Calculated properties

Within DFT (r2SCAN), Ge2N4Zr in P4_122 is found to have a calculated lowest direct bandgap of 0.76 eV. Within DFT (r2SCAN), Ga2InLaO6 in Pmc2_1 is found to have a calculated lowest direct bandgap of 2.93 eV. Cl7CoFeHo in C2 was studied in r2SCAN+U+rVV10 (remark: 4f levels left out), where its calculated lowest direct bandgap equals 2.65 eV. Within r2SCAN+rVV10, PSe3Y in Pnma is found to have a calculated lowest direct bandgap of 1.53 eV. Li4Hg2O3 in C2/m was studied in hybrid DFT (HSE06), where its calculated lowest direct bandgap equals 1.89 eV. sodalite-type AlO4P in P-43n was studied in hybrid DFT (HSE06), where its calculated lowest direct bandgap equals 7.49 eV. Zn4SnO5 in Pca21 was studied in r2SCAN+rVV10, where its calculated lowest direct bandgap equals 1.47 eV. CuInSn2SiN4 in P21/c was studied in r2SCAN+rVV10, where its calculated lowest direct bandgap equals 0.62 eV. ScCrTaO7 in P1 was studied in r2SCAN+rVV10, where its calculated lowest direct bandgap equals 2.10 eV. Within hybrid DFT (HSE06), As3Tc in Pnma is found to have a calculated lowest direct bandgap of 0.93 eV, a bandgap calculated with spin–orbit coupling (SOC) of 0.69 eV, a mass per unit volume of 7.41 g/cm3 and a formation energy ΔE_cp relative to the most competing phases of -1 meV atom⁻¹. Within DFT (r2SCAN), AuSe in C2/m is found to have a calculated lowest direct bandgap of 1.21 eV. Within hybrid DFT (HSE06), GeTc2O6 in Pbcn is found to have a calculated lowest direct bandgap of 2.68 eV, a mass per unit volume of 6.57 g/cm3 and a formation energy ΔE_cp relative to the most competing phases of 40 meV atom⁻¹. Be4N2O3Si in Cmc2_1 was studied in hybrid DFT (HSE06), where its calculated lowest direct bandgap equals 7.84 eV. Within hybrid DFT (HSE06), GaO4Rb2Tl in I-4 is found to have a calculated lowest direct bandgap of 2.79 eV and a bandgap calculated with spin–orbit coupling (SOC) of 2.80 eV. Within hybrid DFT (HSE06), O2Si in I-42d is found to have a calculated lowest direct bandgap of 7.72 eV. Experimentally, O2Si (P42/mnm) has an optical gap of 8.75 eV (single crystal, 290 K, optical absorption threshold). Within hybrid DFT (HSE06), Na3FeAs2 in Ibam is found to have a calculated lowest direct bandgap of 1.40 eV.